DFT results

| compound | symmetry | lab value | functional | result |
|---|---|---|---|---|
| rutile-type iron(II) fluoride | - | - | PBE | calculated minimum vertical gap between the valence and conduction bands 0.44 eV |
| HfGeO4 (hafnium germanate) | I41/a | - | HSE06, corrected for spin-orbit coupling | ΔEf -2.68 eV atom⁻¹ |
| pyrite FeS2 | Pa-3 | bulk modulus = 143 GPa (pyrite, 298 K, DAC XRD compression) | r2SCAN, Reuss's bound at 300 K | bulk modulus K 149 GPa |
| half-Heusler HfPdSn | F-43m | volume = 20.83 Å³/atom (diffraction) | PBEsol | average volume per atom 20.6 Å3/atom |
| åkermanite (dicalcium magnesium disilicate) | - | - | r2SCANh | high-frequency dielectric constant ε∞ 2.67 |
| NbN | Fm-3m | C44 = 117 GPa (295 K, neutron scattering) | RPBE | elastic stiffness constant C33 632 GPa; elastic stiffness constant C44 71.3 GPa; elastic stiffness constant C66 71.3 GPa |
| alpha-calcium tetraborate | - | formation enthalpy = -3488 kJ/mol (298 K) | r2SCANh | ΔEf -2.83 eV atom⁻¹ |
| orthorhombic SrPbO3 | Pnma | band gap = 1.76 eV (optical) | HSE06 | calculated minimum vertical gap between the valence and conduction bands 1.41 eV |
| ZrB12 | Fm-3m | bulk modulus = 234 GPa (from elastic constants measured at low temperature) | B3LYP | bulk modulus K 236 GPa |
| AgI (silver iodide) | F-43m | electronic permittivity = 4.9 (zincblende) | r2SCAN0 | high-frequency dielectric constant ε∞ 4.07 |
| kesterite CZTS | - | - | HSE06, corrected for spin-orbit coupling | calculated minimum vertical gap between the valence and conduction bands 1.43 eV |
| xenotime-type lutetium phosphate | - | bulk modulus = 169.3 GPa (Hill average of elastic constants measured by Brillouin scattering) | RPBE, Reuss's bound, as under hydrostatic pressure | bulk modulus K 116 GPa |
| tetragonal CsO2 | I4/mmm | volume = 24.55 Å³/atom (diffraction) | HSE06+D3 | average volume per atom 23.5 Å3/atom |
| hexagonal tantalum disilicide | - | formation enthalpy = -27.9 kcal/mol (298 K) | BEEF-vdW | ΔEf -0.45 eV atom⁻¹ |
| tetragonal barium titanate | P4mm | smallest direct gap = 3.13 eV (tetragonal, single crystal, 298 K, from k^2 extrapolation, optical absorption edge) | revPBE | calculated minimum vertical gap between the valence and conduction bands 2.48 eV |
| cubic perovskite potassium cobalt fluoride | - | - | PBEsol+U, on the crystal relaxed again in that, with a U of 3.32 eV on Co | maximum phonon frequency at Γ with the non-analytical term correction 524 cm^-1 |